When 4H-SiC (P63mc) (-1% biaxial strain in the (11-20) plane) is calculated with r2SCAN meta-GGA, the a is 3.056 Å, the c is 9.973 Å, the theoretical density is 3.280 g/cm3, the avg. NN distance rNN is 1.870 Å, the smallest first-neighbour distance of silicon is 1.869 Å and the longest Si bond length in the first coordination shell is 1.879 Å. As measured, unstrained SiC (4H, P63mc) has a = 3.073, c = 10.05 Å. As measured, unstrained SiC (mixed 4H and 6H, P63mc) has a density of 3.21 g/cm³ (ceramic, sintered with 1.5 wt% C added, about 0.6 wt% O in powder).

When RhPdZnAl (P4mm) (+1.5% uniaxial strain along [110]) is calculated with r2SCAN meta-GGA, the a is 3.043 Å, the c is 5.912 Å, the theoretical density is 9.155 g/cm3, the avg. NN distance rNN is 2.575 Å, the smallest first-neighbour distance of palladium is 2.620 Å and the longest Pd bond length in the first coordination shell is 3.043 Å.

When Mg₇ZnGe₄ (#215) is calculated with r2SCAN meta-GGA, the a is 6.314 Å, the theoretical density is 3.470 g/cm3 and the avg. NN distance rNN is 2.723 Å.

When Ga₂BAs₃ (#119) (-1.5% (001) biaxial strain) is calculated with r2SCAN meta-GGA, the a is 3.717 Å, the c is 16.63 Å, the theoretical density is 5.418 g/cm3, the avg. NN distance rNN is 2.284 Å, the smallest first-neighbour distance of boron is 2.181 Å and the longest B bond length in the first coordination shell is 2.181 Å.

We ran r2SCAN meta-GGA on ZrNi₃ (#69) and found that its a is 5.247 Å, its cell length b is 5.246 Å, its c is 7.489 Å, its theoretical density is 8.613 g/cm3, its avg. NN distance rNN is 2.623 Å and its mean interatomic distance between zirconium and its 12 nearest neighbouring atoms is 2.631 Å. In the lab, ZrNi3 (P63/mmc) shows a density of 8.3 g/cm³.

We ran DFT (PBEsol) on InSn (#2) and found that its a is 3.261 Å, its cell length b is 3.360 Å, its c is 5.684 Å, its theoretical density is 7.428 g/cm3 and its avg. NN distance rNN is 3.206 Å.

When Sc₂HfVO (#123) is calculated with r2SCAN meta-GGA (remark: not the ground state; doubtful), the a is 4.314 Å and the c is 4.560 Å.

We ran r2SCAN meta-GGA on TaMo₃ (#71) and found that its a is 3.183 Å, its cell length b is 4.502 Å, its c is 9.012 Å, its theoretical density is 12.06 g/cm3, its avg. NN distance rNN is 2.737 Å and its smallest first-neighbour distance of tantalum is 2.757 Å.

When Zn₅Se₃STe (#8) (+2% (001) biaxial strain) is calculated with r2SCAN meta-GGA, the a is 21.37 Å, the cell length b is 4.116 Å, the c is 5.560 Å, the theoretical density is 5.103 g/cm3, the avg. NN distance rNN is 2.439 Å and the smallest first-neighbour distance of sulfur is 2.362 Å.

When CsPbBr₃ (#140) is calculated with HSE06 hybrid DFT, the a is 8.270 Å, the c is 12.07 Å, the theoretical density is 4.666 g/cm3 and the avg. NN distance rNN is 3.157 Å. As measured, CsPbBr3 (orthorhombic, Pnma) has a density of 4.86 g/cm³.

We ran r2SCAN meta-GGA on beta-Ga₂O₃ (#12) (-1.2% (100) biaxial strain) and found that its a is 12.41 Å, its cell length b is 3.003 Å, its c is 5.738 Å, its theoretical density is 5.984 g/cm3, its avg. NN distance rNN is 1.856 Å and its smallest first-neighbour distance of oxygen is 1.828 Å. In experiments on Ga2O3 (C2/m), a = 4.982, c = 13.433 Å (298 K, on the paper's own axes). In experiments on unstrained Ga2O3 (β, C2/m), the density is 5.9 g/cm³.

When CdAl₂SiN₄ (#121) (under an applied pressure of 10 GPa) is calculated with r2SCAN meta-GGA, the a is 4.521 Å, the c is 8.288 Å, the theoretical density is 4.911 g/cm3, the avg. NN distance rNN is 1.825 Å and the average nearest-neighbor distance at the 4-coordinate Al site is 1.887 Å.

When NbCuNi₆ (#65) (-2% (001) biaxial strain) is calculated with r2SCAN meta-GGA, the a is 4.997 Å, the cell length b is 6.863 Å, the c is 5.206 Å, the theoretical density is 9.461 g/cm3, the avg. NN distance rNN is 2.472 Å and the smallest first-neighbour distance of niobium is 2.498 Å.

We ran r2SCAN meta-GGA on CaAl2Si2-type BaCd₂As₂ (under an applied pressure of 0.5 GPa) and found that its a is 4.537 Å, its c is 7.711 Å, its theoretical density is 6.186 g/cm3, its avg. NN distance rNN is 2.860 Å, its smallest first-neighbour distance of arsenic is 2.747 Å and its longest As bond length in the first coordination shell is 2.823 Å. Experiment gives BaCd2As2 (P-3m1) at ambient pressure a = 4.516 Å (powder, Guinier X-ray diffraction).

When Rb₂HfCl₄Br₂ (#87) is calculated with r2SCAN meta-GGA, the a is 7.292 Å, the c is 10.66 Å, the theoretical density is 3.814 g/cm3 and the avg. NN distance rNN is 2.715 Å.

We ran r2SCAN+rVV10 on Zr₂HfNbSe₈ (#12) and found that its a is 12.39 Å, its cell length b is 7.401 Å, its c is 8.912 Å, its theoretical density is 6.134 g/cm3, its avg. NN distance rNN is 2.640 Å and its conventional unit-cell parameter β is 134.0 °.

When V₂MoCr (#65) is calculated with DFT (PBEsol), the a is 4.181 Å, the cell length b is 4.188 Å, the c is 5.929 Å, the theoretical density is 7.991 g/cm3, the avg. NN distance rNN is 2.545 Å and the mean interatomic distance between chromium and its 8 nearest neighbouring atoms is 2.528 Å.

When PdNiGe (P4/nmm) (+1.5% uniaxial strain along [110]) is calculated with r2SCAN meta-GGA, the a is 3.631 Å, the c is 6.183 Å, the theoretical density is 9.687 g/cm3, the avg. NN distance rNN is 2.391 Å, the smallest first-neighbour distance of nickel is 2.359 Å and the longest Ni bond length in the first coordination shell is 2.591 Å. As measured, unstrained PdNiGe (PbFCl type, P4/nmm) has a = 3.595, c = 6.272 Å (X-ray diffraction) and a density of 9.74 g/cm³ (X-ray density, X-ray diffraction).

We ran r2SCAN meta-GGA on Hf₂Ni (#140) and found that its a is 6.375 Å, its c is 5.232 Å, its theoretical density is 12.98 g/cm3 and its avg. NN distance rNN is 2.683 Å. When it is measured, a = 6.405, c = 5.252 Å.

When CaV₂O₆ (#12) (+1% [001] uniaxial strain) is calculated with r2SCAN meta-GGA (remark: doubtful: two programs disagree under PBEsol), the a is 10.08 Å. Experimentally, CaV2O6 (C2/m) has a = 10.063, b = 3.674, c = 7.04 Å (powder, synchrotron X-ray diffraction, on the paper's own axes).

When RaCd₂Sb₂ (#164) (under an applied pressure of 4 GPa) is calculated with HSE06 hybrid DFT, the a is 4.719 Å, the c is 8.090 Å, the theoretical density is 7.389 g/cm3, the avg. NN distance rNN is 2.977 Å, the smallest first-neighbour distance of antimony is 2.852 Å and the longest Sb bond length in the first coordination shell is 2.932 Å.

We ran HSE06 hybrid DFT on LiIn₂AlCl₆ (#225) and found that its a is 9.831 Å, its theoretical density is 3.330 g/cm3 and its avg. NN distance rNN is 2.584 Å.

When YIn₃O₆ (#146) is calculated with r2SCAN meta-GGA, the a is 5.572 Å, the c is 14.73 Å, the theoretical density is 6.659 g/cm3 and the avg. NN distance rNN is 2.143 Å.

When LaLuAg₂Cu₂Zn₆ (#44) (+0.8% (010) biaxial strain) is calculated with r2SCAN meta-GGA, the a is 5.266 Å, the cell length b is 8.556 Å, the c is 9.261 Å, the theoretical density is 8.349 g/cm3, the avg. NN distance rNN is 2.652 Å and the smallest first-neighbour distance of lutetium is 2.958 Å.

When Nb₃W (#223) is calculated with r2SCAN meta-GGA, the a is 5.218 Å, the theoretical density is 10.81 g/cm3, the avg. NN distance rNN is 2.686 Å, the smallest first-neighbour distance of niobium is 2.609 Å and the longest Nb bond length in the first coordination shell is 3.196 Å.

When TaNb₂VN₄ (#156) is calculated with r2SCAN meta-GGA, the a is 2.905 Å, the c is 11.27 Å, the theoretical density is 9.545 g/cm3 and the avg. NN distance rNN is 2.177 Å.

When GeP2 (Pa-3) is calculated with r2SCAN meta-GGA, the a is 5.968 Å, the theoretical density is 4.206 g/cm3, the avg. NN distance rNN is 2.257 Å, the smallest first-neighbour distance of germanium is 2.524 Å and the longest Ge bond length in the first coordination shell is 2.524 Å.

When CdHg₃S₃Te (#31) is calculated with r2SCAN meta-GGA, the a is 8.575 Å, the cell length b is 7.444 Å, the c is 7.027 Å, the theoretical density is 6.946 g/cm3 and the avg. NN distance rNN is 2.593 Å.

We ran DFT (PBEsol) on Sc2InN3 (C2/m) and found that its a is 10.61 Å, its cell length b is 3.207 Å, its c is 9.102 Å, its theoretical density is 5.872 g/cm3, its avg. NN distance rNN is 2.219 Å and its conventional unit-cell parameter β is 115.7 °.

We ran r2SCAN meta-GGA on Ti₃Ir₂Ga₃ (#189) and found that its a is 7.003 Å, its c is 2.961 Å, its theoretical density is 9.733 g/cm3, its avg. NN distance rNN is 2.656 Å and its mean interatomic distance between iridium and its 11 nearest neighbouring atoms is 2.706 Å.

We ran r2SCAN meta-GGA on BaLa₂Co (#160) and found that its a is 4.151 Å, its c is 29.98 Å, its theoretical density is 5.278 g/cm3 and its avg. NN distance rNN is 3.123 Å.

When MgCd₃S₃Se (#156) (under an applied pressure of 4 GPa) is calculated with HSE06 hybrid DFT, the a is 4.091 Å, the c is 13.31 Å, the theoretical density is 4.621 g/cm3, the avg. NN distance rNN is 2.488 Å, the smallest first-neighbour distance of magnesium is 2.445 Å and the longest Mg bond length in the first coordination shell is 2.526 Å.